formula & symmetry & method & result & measured \\
\hline
potassium gadolinium telluride (KGdTe$_{4}$) & No. 125 & r2SCAN+rVV10 & volume 33.8 Å³/atom & volume = 33.85 Å³/atom (diffraction) \\
KAs$_{3}$O$_{4}$Cl$_{2}$ & No. 1 & r2SCANh & energy of formation -1.37 eV/atom & - \\
hafnium tin oxide (HfSn$_{2}$O$_{6}$) & No. 3 & DFT-r2SCAN & net moment 0.00 μB/atom & - \\
ordered K$_{0.5}$Na$_{0.5}$ZnP & No. 164 & DFT-r2SCAN & net moment 0.00 μB/atom & - \\
potassium mercury phosphide (KHgP) & No. 194 & HSEsol & energy of formation -0.35 eV/atom & - \\
Sr2NbMoO6 & C2 & DFT-r2SCAN & net moment 0.00 μB/atom & - \\
CaVOS2 & P-1 & DFT-r2SCAN & density 3.49 g/cm³; energy above competing phases 78 meV/atom; cohesive energy 5.12 eV/atom & - \\
orthorhombic lanthanum vanadium trioxide & - & r2SCAN+U & theoretical least direct gap 1.36 eV & - \\